First-principles data

Within PBEsol, Ag2Sn5 in C2/m (remark: without LO-TO splitting) is found to have a highest-frequency Γ mode without LO–TO splitting of 145 cm-1.
ZnPd2In in P4/mmm was studied in GAM (remark: without LO-TO splitting), where its highest-frequency Γ mode without LO–TO splitting equals 185 cm-1.
NaAg2PS4 in I-42m was studied in PBEsol (remark: without LO-TO splitting), where its highest-frequency Γ mode without LO–TO splitting equals 509 cm-1.
Ba2Lu2O5 in C2/m was studied in MACE-MPA-0 (machine-learned potential) (remark: without LO-TO splitting), where its highest-frequency Γ mode without LO–TO splitting equals 569 cm-1.
C5H7N3O3 in P21/c (at a pressure of 4 GPa) was studied in r²SCAN+D3(BJ) (remark: without LO-TO splitting), where its highest-frequency Γ mode without LO–TO splitting equals 3253 cm-1.
Within Stillinger-Weber (force field), Zn8S5Se2Te in P3m1 (remark: without LO-TO splitting) is found to have a highest-frequency Γ mode without LO–TO splitting of 454 cm-1.
Ta4Ir in I4/m was studied in PET-OMat-S (machine-learned potential) (remark: without LO-TO splitting), where its highest-frequency Γ mode without LO–TO splitting equals 199 cm-1.
Within PBEsol, Mg3Ag2P2S in P4/mmm (remark: without LO-TO splitting) is found to have a highest-frequency Γ mode without LO–TO splitting of 365 cm-1.
AlBN2 in R3m was studied in r2SCAN (remark: without LO-TO splitting), where its highest-frequency Γ mode without LO–TO splitting equals 1025 cm-1.
Within GAM, Ga2AlAs2Bi in P3m1 (remark: without LO-TO splitting) is found to have a highest-frequency Γ mode without LO–TO splitting of 328 cm-1.
Within PBEsol, Cu3Ag6In2 in C2/m (remark: without LO-TO splitting) is found to have a highest-frequency Γ mode without LO–TO splitting of 176 cm-1.
Within SevenNet-l3i5 (machine-learned potential), CuV3O8 in C2/m (remark: without LO-TO splitting) is found to have a highest-frequency Γ mode without LO–TO splitting of 877 cm-1.
Within MACE-MPA-0 (machine-learned potential), NbWRuNi5 in Pmm2 (remark: without LO-TO splitting) is found to have a highest-frequency Γ mode without LO–TO splitting of 236 cm-1.
Within PET-OMat-S (machine-learned potential), LaIr2GeSi in I4mm (remark: without LO-TO splitting) is found to have a highest-frequency Γ mode without LO–TO splitting of 362 cm-1.
Within PET-OMat-S (machine-learned potential), K2PtI3Br in Amm2 (remark: without LO-TO splitting) is found to have a highest-frequency Γ mode without LO–TO splitting of 197 cm-1.
Within PET-OMat-S (machine-learned potential), Rb2NbBr4I2 in I4/mmm (remark: without LO-TO splitting) is found to have a highest-frequency Γ mode without LO–TO splitting of 220 cm-1.
In the lab, unstrained BN (zinc blende (cubic), F-43m) shows a highest zone-centre phonon of 1056 cm⁻¹ (Raman scattering). zinc-blende boron nitride ((111) biaxial strain, ε = -1%) was studied in PBEsol (remark: without LO-TO splitting), where its highest-frequency Γ mode without LO–TO splitting equals 1081 cm-1.
Within PET-OMat-S (machine-learned potential), H6FeO3F3 in R3m (remark: not the ground state; doubtful: it relaxed to a cell whose proportions differ from the given one's by over 8%; without LO-TO splitting) is found to have a highest-frequency Γ mode without LO–TO splitting of 3215 cm-1.
Ta3PdPt2 in P4/mmm was studied in MACE-MPA-0 (machine-learned potential) (remark: without LO-TO splitting), where its highest-frequency Γ mode without LO–TO splitting equals 173 cm-1.
Co7Pt in Fmm2 was studied in PET-OMat-S (machine-learned potential) (remark: without LO-TO splitting), where its highest-frequency Γ mode without LO–TO splitting equals 288 cm-1.
Within PET-OMat-S (machine-learned potential), Lu2Ni8ZnAu in P-4m2 (remark: without LO-TO splitting) is found to have a highest-frequency Γ mode without LO–TO splitting of 336 cm-1.
Within PBEsol, Sc2SbPO6 in R3m (remark: without LO-TO splitting) is found to have a highest-frequency Γ mode without LO–TO splitting of 801 cm-1.
Ru2Te3 in R-3 was studied in PBEsol (remark: without LO-TO splitting), where its highest-frequency Γ mode without LO–TO splitting equals 217 cm-1.
V3Fe2Pt in P3m1 was studied in MACE-MPA-0 (machine-learned potential) (remark: without LO-TO splitting), where its highest-frequency Γ mode without LO–TO splitting equals 215 cm-1.
Within PET-OMat-S (machine-learned potential), SmFe2C2 in I4/mmm (remark: without LO-TO splitting) is found to have a highest-frequency Γ mode without LO–TO splitting of 584 cm-1.
C4H12Br4FeP in F-43m ((001) biaxial strain, ε = -1%) was studied in SevenNet-l3i5+D3(BJ) (machine-learned potential) (remark: without LO-TO splitting), where its highest-frequency Γ mode without LO–TO splitting equals 3046 cm-1.
Co2Cu4Al5In3 in C2 was studied in PET-OMat-S (machine-learned potential) (remark: without LO-TO splitting), where its highest-frequency Γ mode without LO–TO splitting equals 370 cm-1.
Rb2KNF6 in Fm-3m was studied in LDA (remark: without LO-TO splitting), where its highest-frequency Γ mode without LO–TO splitting equals 511 cm-1.
Within HSE06+D3(BJ), C2H8IN in C2/m (at a pressure of 4.5 GPa) (remark: without LO-TO splitting) is found to have a highest-frequency Γ mode without LO–TO splitting of 3207 cm-1.
Within PBEsol, Rb2Cd2AsBi in P4mm (remark: without LO-TO splitting) is found to have a highest-frequency Γ mode without LO–TO splitting of 152 cm-1.
Within PET-MAD-S 1.6 (machine-learned potential), Ta4AuC2As in P-6m2 (remark: without LO-TO splitting) is found to have a highest-frequency Γ mode without LO–TO splitting of 606 cm-1.
YScCu2Te4 in P2/m was studied in MACE-MPA-0+D3(BJ) (machine-learned potential) (remark: without LO-TO splitting), where its highest-frequency Γ mode without LO–TO splitting equals 220 cm-1.